When K4Ag2AsBi [Amm2, orthorhombic] is calculated with GGA-PBEsol, the hole mass (harmonic mean over directions) is 1.500 m_e, the shear modulus (Hill average) is 9.59 GPa, the Young's modulus (Hill average) is 24.74 GPa, the Poisson's ratio (Hill average) is 0.290 and the longitudinal speed of sound in a polycrystal is 2.755 km/s. When GeMn4O7 [P6_3, hexagonal] is calculated with PBE+U, the formation energy is -2.0 eV per atom. When MgCd2Zn3O6 [P3m1, trigonal] is calculated with MACE-MPA-0 (machine-learned potential), the lowest optical phonon at the zone centre (negative if imaginary) is 32.81 cm⁻¹. We ran GGA-PBEsol on LaSc2N3 [P-3m1, trigonal] and found that its lattice constant a is 3.321 Å, its lattice constant c is 8.299 Å, its density is 5.675 g/cm³ and its mean distance to the nearest neighbour is 2.330 Å. We ran HSE06@PBE on GeCO4 [C2, monoclinic] and found that its theoretical smallest direct gap is 4.444 eV. When AlCu [Pm-3m, cubic] (relaxed from the CsCl structure type) is calculated with WC, the density of states within about 0.2 eV of the Fermi level is 0.312 states/eV per atom and the mean Fermi velocity is 9.105 10⁵ m/s. When In3TeSeS [Cm] (at 1.5 GPa) is calculated with PBE+D3(BJ), the volume is 29 Å³ per atom. When ScInAl2N4 [Pm, monoclinic] is calculated with GGA-PBEsol, the mean electron effective mass is 0.29 electron masses. We ran SevenNet-l3i5 (machine-learned potential) on Zn2FeSi [Fm-3m, cubic] (remark: not the ground state) and found that its lowest optical phonon at the zone centre (negative if imaginary) is 116.7 cm⁻¹. We ran r²SCAN on La2CoNi7Zn2 [P-6m2, hexagonal] ((0001) in-plane biaxial strain of +3%) and found that its density of states within about 0.4 eV of the Fermi level is 0.833 states/eV per atom, its spin polarisation near the Fermi level is -45.99 % and its largest spin moment on one atom is 1.720 μB. When AlB2-type VB2 [P6/mmm] (-2% biaxial strain in the (0001) plane) is calculated with MACE-MPA-0 (machine-learned potential), the lowest optical phonon at the zone centre (negative if imaginary) is 447.9 cm⁻¹. When Li2AuGe [F-43m] is calculated with PBE+D3, the density of states within about 0.2 eV of the Fermi level is 0.252 states/eV per atom, the mean Fermi velocity is 9.928 10⁵ m/s, the Drude plasma energy (mean over directions) is 6.848 eV and the resistivity times mean free path, ρλ (mean over directions) is 10.78 10⁻¹⁶ Ω m². When WSiC2 [I-42d, tetragonal] is calculated with GGA-PBEsol, the lattice constant a is 4.624 Å, the lattice constant c is 8.665 Å, the density is 8.461 g/cm³, the mean distance to the nearest neighbour is 1.927 Å, the shortest distance from Si to its first shell of neighbours is 1.890 Å and the longest distance from Si to its first shell of neighbours is 1.890 Å. When ordered Si0.625Ge0.375 [P-43m, cubic] (external pressure of 2 GPa) is calculated with r²SCAN, the mean electron effective mass is 0.32 electron masses. When ordered Mg0.25Zn0.75O [P3m1, trigonal] is calculated with GW (G₀W₀@PBE), the theoretical band gap is 2.5 eV. Experimentally, Mg0.25Zn0.75O (alloy, P63mc) has a band gap of 3.83 eV (film, optical absorption). We ran HSE06@PBE on Cd3S2Se [P3m1, trigonal] and found that its theoretical band gap is 1.5 eV. We ran PET-OMat-S (machine-learned potential) on ordered In0.5Al0.5N [Pna2_1, orthorhombic] and found that its volume is 13 Å³ per atom. We ran PET-OMat-S (machine-learned potential) on Nb3V2N5 [I4/mmm] (-1.5% biaxial strain in the (001) plane, other dimensions held) and found that its energy relative to the unstrained cell is 11.07 meV/atom and its mean in-plane stress, positive in tension is -12.04 GPa. When TiO2-B (-1% uniaxial deformation along [010]) is calculated with GGA-PBEsol (remark: doubtful), the hole mass (harmonic mean over directions) is 3.781 m_e. Measurements on unstrained TiO2 (anatase, I41/amd) find a hole mass of 0.8 m_e. We ran rev-vdW-DF2 on GeBiSbTe4 [R3m] and found that its volume is 32 Å³ per atom. We ran Stillinger-Weber (force field) on ordered Hg0.5Cd0.5Te [F-43m, cubic] and found that its energy relative to the P-4m2 order is 0.013 meV/atom. We ran AM05 on Pt5Ni3Ge2Si6 [Pm] (+2.25% uniaxial strain along [100], other dimensions held) and found that its density of states within about 0.4 eV of the Fermi level is 0.315 states/eV per atom. When a sheet of FeSe (+1.5% biaxial strain in its plane) is calculated with GGA-PBE (remark: doubtful), the density of states within about 0.2 eV of the Fermi level is 0.657 states/eV per atom, the energy relative to the unstrained cell is 3.273 meV/atom and the mean in-plane stress, positive in tension is 1.099 N/m. We ran GGA-PBEsol on Ag3SI [R3, rhombohedral] and found that its mean electron effective mass is 0.18 electron masses. We ran CHGNet 0.3.0 (machine-learned potential) on Ba4Bi3 [I-43d, cubic] ((111) in-plane biaxial strain of +1.5%) and found that its energy relative to the unstrained cell is 1.223 meV/atom and its mean in-plane stress, positive in tension is 0.265 GPa. We ran PET-OMat-S (machine-learned potential) on YPt4B [P6/mmm, hexagonal] and found that its volume is 16 Å³ per atom. We ran GGA-PBE on a sheet of PtSe2 (+1.2% uniaxial strain in its plane, at right angles to a shortest lattice vector) and found that its electron affinity is 4.4 eV. When a sheet of LiBiBr4 (+0.5% biaxial strain in its plane) is calculated with GLLB-SC, the mean electron effective mass is 0.44 electron masses. We ran GGA-PBEsol on PbZn4SeTe4 [R3m, rhombohedral] and found that its formation energy is -0.3 eV per atom. We ran r²SCAN on a 2D sheet of PtS and found that its density of states within about 0.2 eV of the Fermi level is 0.510 states/eV per atom. When Ruddlesden–Popper Sr3Ti2O7 [I4/mmm, tetragonal] (-0.8% uniaxial deformation along [110]) is calculated with optB88-vdW, the theoretical band gap is 1.9 eV. Experimentally, unstrained Sr3Ti2O7 (layered perovskite, I4/mmm) has a band gap of 3.2 eV. We ran GGA-PBE on Ti3CN2 [P-3m1, trigonal] ((0001)-plane biaxial strain: +1.6%, cell clamped out of plane) and found that its density of states within about 0.2 eV of the Fermi level is 0.410 states/eV per atom, its energy relative to the unstrained cell is 9.538 meV/atom and its mean in-plane stress, positive in tension is 9.715 GPa.